Computed values

* Tl2Zr(BO3)2 in R-3m: HSE theoretical least direct gap 4.81 eV
* CaHF in F-43m: HSE theoretical least direct gap 6.61 eV
* RaPdH3 in I4/mmm: HSE theoretical least direct gap 1.11 eV, density 7.58 g/cm³
* InGeSbSe4 in R3m: r2SCAN+rVV10 theoretical least direct gap 0.79 eV
* Cs2BrClF2 in R-3m: HSE theoretical least direct gap 4.73 eV
* LaBi3O4S2 in C2/m: HSE theoretical least direct gap 2.40 eV
* Ra2LaI2Br5 in P21/m: HSE theoretical least direct gap 3.93 eV
* KMgRhF6 in Pnma: HSE theoretical least direct gap 3.66 eV
* HgSbAsS4 in P1: HSE theoretical least direct gap 2.12 eV
* BeNH in Pmn21: HSE theoretical least direct gap 5.25 eV
* TlAlO2 in Fd-3m: HSE theoretical least direct gap 3.69 eV, density 6.80 g/cm³
* KAs4O6Br in P6/mmm: HSE theoretical least direct gap 4.59 eV
* Sr(N3)2 in Fddd: r²SCAN theoretical least direct gap 4.16 eV
* Pb2WO5 in Cc: HSE theoretical least direct gap 3.78 eV [experiment: Pb2WO5 (C2/c): band gap 3.4 eV (powder, UV/Vis reflectance edge)]
* Ba2YBiO6 in R-3: GGA-PBEsol theoretical least direct gap 2.22 eV
* HgO2 in Pnnm: HSE theoretical least direct gap 2.95 eV